Computed values

## Ga3Al2As4Sb [Cm, no. 8]
PET-OMat-S (machine-learned potential) results
Debye temperature derived from elastic moduli: 319.8 K

## TiNi3 [Pmmn, no. 59]
PET-OMat-S (machine-learned potential) results
Debye temperature derived from elastic moduli: 447.5 K

## Al4SbAs3 [Amm2, no. 38]
MACE-MPA-0 (machine-learned potential) results
Debye temperature derived from elastic moduli: 323.4 K

## WIr2Co [Ama2, no. 40]
MACE-MPA-0 (machine-learned potential) results
Debye temperature derived from elastic moduli: 433.0 K

## BaSCl [C2/m, no. 12]
DFT (LDA) results
Debye temperature derived from elastic moduli: 190.5 K

## CsNa2AsSe4 [I-42m, no. 121]
DFT-PBEsol results
Debye temperature derived from elastic moduli: 139.4 K

## K2CdGe [Cmcm], on the lattice of K2CdSn
DFT (r2SCAN) results
Debye temperature derived from elastic moduli: 144.5 K

## Ta2AgCo3Ni2 [Cmmm, no. 65]
DFT-PBEsol results
Debye temperature derived from elastic moduli: 428.9 K

## Cs2InH5 [P4/mmm, no. 123]
DFT (LDA) results
Debye temperature derived from elastic moduli: 230.5 K

## La6Sb3PSe2 [C2/m, no. 12]
DFT (r2SCAN) results
Debye temperature derived from elastic moduli: 255.9 K

## VTiAs2 [Pmc21], on the lattice of VCrAs2
DFT (r2SCAN) results
Debye temperature derived from elastic moduli: 521.7 K

## YZrPt2 [P4/mmm, no. 123]
DFT-PBEsol results
Debye temperature derived from elastic moduli: 216.0 K

## NaAg2YCl6 [R3, no. 146]
DFT-PBEsol results
Debye temperature derived from elastic moduli: 161.4 K

## CuTi [Pm-3m], on the lattice of CuHf
DFT-PBEsol results
Debye temperature derived from elastic moduli: 315.4 K
experimental value: unstrained Cu0.5Ti0.5 (alloy, amorphous): Debye temperature 326 K (calorimetric, melt-spun ribbon, from low-temperature T^3 term, pulse calorimetry)

## Ba4CuPdSi6 [Fmm2, no. 42]
DFT-PBEsol results
Debye temperature derived from elastic moduli: 299.1 K

## magnesium titanate perovskite [Pnma, no. 62]
hybrid DFT (HSE06) results
Debye temperature derived from elastic moduli: 839.1 K
experimental value: MgTiO3 (R-3): Debye temperature 687 K (from elastic constants, from the density and sound velocities measured by Liebermann)

## CaAuAs [P-6m2, no. 187]
DFT-PBEsol results
Debye temperature derived from elastic moduli: 223.8 K

## Nb2PtSi2 [Immm, no. 71]
DFT-PBEsol results
Debye temperature derived from elastic moduli: 466.3 K

## Ca2Zn4AlGa3 [C222]
DFT-PBEsol results
Debye temperature derived from elastic moduli: 337.2 K

## La3Sn4Ge2 [C2/m, no. 12]
DFT (r2SCAN) results
Debye temperature derived from elastic moduli: 217.7 K

## Ta2CrRu [P4/mmm, no. 123]
hybrid DFT (HSE06) results
Debye temperature derived from elastic moduli: 408.6 K

## In4Bi [P-3m1, no. 164]
PET-OMAD-S (machine-learned potential) results
Debye temperature derived from elastic moduli: 100.4 K

## BaRuO3 [P21/m]
DFT (r2SCAN) results
Debye temperature derived from elastic moduli: 410.6 K

## Pd6Au5In [P2/m, no. 10], in the unit cell of Pd6Au5Ag
DFT (r2SCAN) results
Debye temperature derived from elastic moduli: 211.1 K

## Co3NP [Cmcm]
DFT (r2SCAN) results
Debye temperature derived from elastic moduli: 592.7 K

## La3Pd4Ag4 [Immm, no. 71]
DFT (r2SCAN) results
Debye temperature derived from elastic moduli: 177.3 K

## Zn2Co [C2/m, no. 12]
PET-OMat-S (machine-learned potential) results
Debye temperature derived from elastic moduli: 336.6 K

## Pt3Rh2Al [Cmmm, no. 65], in the unit cell of Pt3Cu2Al
DFT-PBEsol results
Debye temperature derived from elastic moduli: 300.1 K

## Hf3Ga3Al2 [Pmmm, no. 47], in the unit cell of Ti3Ga3Al2
hybrid DFT (HSE06) results
Debye temperature derived from elastic moduli: 429.1 K

## MgZrPd2 [P63/mmc, no. 194]
PET-MAD-S 1.6 (machine-learned potential) results
Debye temperature derived from elastic moduli: 283.1 K

## RbCoO2 [P63/mmc, no. 194]
LDA+U results
Debye temperature derived from elastic moduli: 558.1 K

## ZrSeTe [C2/m, no. 12]
rVV10 results
Debye temperature derived from elastic moduli: 200.9 K